crystal, space group, system, theory, calculated bandgap energy [eV], experiment
monoclinic BaSrNb4O12, P2/m, "(100) in-plane biaxial strain of +2.4%, no out-of-plane cell relaxation", DSH, 4.8, "unstrained Sr0.5Ba0.5Nb2O6 (tetragonal tungsten bronze, P4bm): band gap 3.26 eV (ceramic, spectroscopic ellipsometry)"
rhombohedral Si7C5Ge2, R3m, pressurized to 4 GPa, HSE06, 0.0, -
rhombohedral InSc3N4, R3m, "(0001) in-plane biaxial strain of +3.6%, no out-of-plane cell relaxation", GW (G0W0@r²SCAN), 2.4, -
tetragonal ZrTi2N3, I4/mmm, -, BLYP, 0.0, -
nevskite (BiSe), P-3m1, -0.75% [1-100] uniaxial strain, vdW-DF3-opt1, 0.0, -
orthorhombic C2H3As, Cmc21, -, RS-DDH+SOC, 5.4, -
orthorhombic Cd6Se4TeS, C222, -, r2SCAN, 1.0, -
hexagonal Mg2Ga, P-62c, pressurized to 8 GPa, HSE06, 0.0, -